DFT results

- Hf1 Pt1 Si1 (Pnma, orthorhombic), (001) in-plane biaxial strain of +1%: GGA-PBEsol largest Hf–ligand distance in the first coordination shell 3.466 Å, (001) out-of-plane strain -0.697 %
- Mo1 Se4 W1 (P$\bar{6}$m2, hexagonal), (0001) in-plane biaxial strain of +3.6%: GFN1-xTB (tight binding) cell volume per atom 20.6 Å^3/atom
- S4 Ti1 Zr1 (P$\bar{4}$m2, tetragonal): GGA-PBEsol cell volume per atom 18.8 Å^3/atom
- Ba2 In1 S5 Sb1 (Cmc2$_1$, orthorhombic): GGA-PBEsol hole eff. mass (directional harmonic avg.) 0.710 m_e
- rock-salt PbTe (Fm-3m), +0.5% biaxial strain in the (001) plane: GGA-PBEsol theoretical density 8.233 g/cm³, average nearest-neighbor distance 3.221 Å, minimum distance from Te to its nearest neighbors 3.221 Å, largest Te–ligand distance in the first coordination shell 3.238 Å, (001) out-of-plane strain -0.038 %; vs observed: unstrained PbTe (cubic, Fm-3m): density = 8.2459 g/cm³
- Hf3 Mo1 N6 W1 Zr1 (R3, rhombohedral), (0001) in-plane biaxial strain of +1.2%: r²SCAN a 5.279 Å, lattice constant c 17.22 Å, theoretical density 11.88 g/cm³, average nearest-neighbor distance 2.240 Å, minimum distance from W to its nearest neighbors 2.209 Å, largest W–ligand distance in the first coordination shell 2.259 Å
- Hf1 Se4 V1 (Pc, monoclinic): LDA magnetization M 0.17 μB/atom
- Ba1 F3 Na1 (Pm$\bar{3}$m, cubic): PBEsol+D3(BJ) conduction-band effective mass 0.64 m_e
- TiV2NbO8 (C2/m): HSE03 maximum local spin moment 1.214 Bohr magnetons
- Bi1 Cs2 S6 Ta1 (Fm$\bar{3}$m, cubic): GGA-PBE formation energy from the elements -0.65 eV/atom
- half-Heusler TiCoSb, at 6 GPa: rev-vdW-DF2 (remark: doubtful) hole eff. mass (directional harmonic avg.) 0.778 m_e; vs observed: TiCoSb (half-Heusler C1b, F-43m) at ambient pressure: hole mass = 0.59 m_e (single crystal, light holes, ARPES)
- As2 B1 Sc1 (P3m1, trigonal): MACE-MPA-0 (machine-learned potential) (remark: doubtful: it relaxed to a cell whose proportions differ from the given one's by over 8%) elastic tensor component C$_{11}$ 77.07 GPa, elastic tensor component C$_{12}$ 37.36 GPa, elastic tensor component C$_{13}$ 30.78 GPa, elastic tensor component C$_{33}$ 150.1 GPa, elastic tensor component C$_{44}$ -30.51 GPa
- spinel ZnIn$_2$O$_4$ (Fd$\bar{3}$m, cubic): HSE06@PBE calculated E$_g$ 2.64 eV
- Cd2 In1 Pd1 (F$\bar{4}$3m, cubic): r²SCAN DOS near E$_F$ (about ±0.2 eV) 0.230 states/eV per atom, Fermi-surface average of v$_F$ 13.06 10⁵ m/s
- Se4 Ta1 (P4/mcc, tetragonal): vdW-DF-C09 cell volume per atom 22.3 Å^3/atom
- Cr2 N3 Zr1 (P$\bar{3}$m1, trigonal): GGA-PBEsol formation energy from the elements -0.96 eV/atom
- S3 Se1 Te1 Zn5 (R3m, rhombohedral): r2SCAN0 calculated E$_g$^dir 2.109 eV
- B11 TiAg (P4/nmm, tetragonal), -0.75% axial strain in the [100] direction: EAM (force field) cell volume per atom 17.7 Å^3/atom; vs observed: unstrained TiAg (P4/mmm): volume = 17.17 Å³/atom (diffraction)
- Cr1 Nb1 P1 (Pnma, orthorhombic): GGA-PBE cell volume per atom 13.6 Å^3/atom
- α-cristobalite SiO$_2$ (P4$_1$2$_1$2, tetragonal), at 1.5 GPa: Vashishta (force field) cell volume per atom 12.7 Å^3/atom; vs observed: SiO2 (P41212) at ambient pressure: volume = 14.35 Å³/atom (diffraction)
- Hf1 O4 W1 (P2$_1$/c, monoclinic), -1% axial strain in the [010] direction: GGA-PBE DOS near E$_F$ (about ±0.4 eV) 0.599 states/eV per atom, strain energy per atom 0.437 meV/atom, uniaxial tensile stress (negative in compression) -1.087 GPa
- Nb1 O6 Sr2 Ti1 (P4/mmm, tetragonal): GGA-PBE cell volume per atom 12.8 Å^3/atom
- rock-salt TaC (Fm-3m), -2% uniaxial strain along [111]: PET-OMat-S (machine-learned potential) cell volume per atom 11.1 Å^3/atom; vs observed: unstrained TaC (Fm-3m): volume = 11.04 Å³/atom (diffraction)
- N2 Nb1 Ti1 (P3m1, trigonal): GGA-PBE electronic DOS g(E$_F$) 0.687 states/eV per atom, Fermi-surface average of v$_F$ 3.030 10⁵ m/s
- Y3TlZnP4 (P-43m), +1.6% biaxial strain in the (001) plane, other dimensions held: HSE06@PBE calculated E$_g$^dir 2.268 eV
- O4 Si1 Ti1 (Cmmm, orthorhombic), (001) in-plane biaxial strain of +1.5%: LDA a 6.287 Å, b 6.335 Å, lattice constant c 2.747 Å, theoretical density 4.248 g/cm³, average nearest-neighbor distance 1.824 Å, minimum distance from Si to its nearest neighbors 1.796 Å
- Ta2VN3 (P-6): optB88-vdW (remark: doubtful) DOS near E$_F$ (about ±0.2 eV) 0.194 states/eV per atom
- InGaTe2 (R3m): PBE+D3 formation energy from the elements -0.45 eV/atom
- Al5 Co2 Mn1 Ni1 Pt1 (Pm, monoclinic): GGA-PBEsol cell volume per atom 12.1 Å^3/atom
- Co1 Si2 V1 (P4/mmm, tetragonal): LDA cell volume per atom 11.3 Å^3/atom
- ordered chalcopyrite ZnSnP$_2$: GGA-PBE conduction-band effective mass 0.06 m_e
- Ge5 Si2 Sn5 (Cm, monoclinic): GGA-PBEsol cell volume per atom 27.1 Å^3/atom